{"formula": "Co4I3Br9", "sg": "R32", "xc": "r2SCAN meta-GGA", "volume [Å³ per atom]": 33.5}
{"formula": "LiNiPd2", "sg": "Cmmm", "xc": "r2SCAN meta-GGA", "volume [Å³ per atom]": 12.9}
{"formula": "Ti3AsTe2", "sg": "R-3m", "xc": "r²SCAN+rVV10", "volume [Å³ per atom]": 20.3}
{"formula": "antiperovskite Co₄N", "xc": "GGA-PBE", "volume [Å³ per atom]": 10.3}
{"formula": "Te₈IBr", "sg": "P1", "xc": "rev-vdW-DF2", "volume [Å³ per atom]": 36.3}
{"formula": "Zr₄InGe₇", "sg": "I4̄m2", "xc": "r2SCAN meta-GGA", "volume [Å³ per atom]": 18.7}
{"formula": "Li₃Mg₂Cr₃O₈", "sg": "F222", "xc": "r²SCAN+U", "volume [Å³ per atom]": 8.8}
{"formula": "K₃VO₄", "sg": "P2₁3", "expt.": "K3VO4 (I-42m): volume 17.82 Å³/atom (diffraction)", "xc": "r2SCAN meta-GGA", "volume [Å³ per atom]": 17.7}